compound & symmetry & system & functional & remark & highest Γ-point phonon frequency [cm^-1] & measured \\
\hline
Ta$_2$CN & P3m1 & biaxial ε$_∥$ = -2%, (0001) plane & PBEsol & without LO-TO splitting & 711 & - \\
AgPbP & R3m & - & r2SCAN & without LO-TO splitting & 369 & - \\
GaB$_2$P$_3$ & P3m1 & at p = 16 GPa & r2SCAN & without LO-TO splitting & 830 & - \\
B8 BaO & - & biaxial ε$_∥$ = -2%, (10-10) plane & rigid-ion Morse (force field) & without LO-TO splitting & 481 & unstrained BaO (Fm-3m): highest zone-centre phonon 146 cm⁻¹ (infrared TO mode) \\
LiLa2AuO2Te2 & P-4m2 & - & HISS & without LO-TO splitting & 430 & - \\
CuCNSe & R3m & - & LDA & without LO-TO splitting & 2189 & - \\
ScInAl2N4 & R-3m & at 2.5 GPa & PBEsol & without LO-TO splitting & 728 & - \\
K2CuGaF6 & C2/m & - & r2SCAN & without LO-TO splitting & 566 & - \\
KLuSe$_2$ & P-3m1 & +2% (10-10) biaxial strain, out-of-plane dimension fixed & r2SCAN & without LO-TO splitting & 179 & - \\
Ba3FeBi2O9 & P-3m1 & at 3 GPa & r2SCAN & without LO-TO splitting & 587 & - \\
Hg$_2$B & P-3m1 & - & LDA & without LO-TO splitting & 520 & - \\
stannite-type CuMn2InSe4 & I-42m & -1.5% biaxial strain in the (001) plane & HSE06 & without LO-TO splitting & 227 & - \\
beta-HfMo$_2$O$_8$ & C2/c & +1.5% [100] uniaxial strain & r2SCAN & without LO-TO splitting & 1022 & - \\
HfVC & Pmn21 & - & PET-OMat-S (machine-learned potential) & without LO-TO splitting & 639 & - \\
La$_2$AgMg & Amm2 & - & HSE06 & without LO-TO splitting & 225 & - \\
SrHg$_2$Ge$_2$ & I4/mmm & - & r2SCAN & without LO-TO splitting & 137 & - \\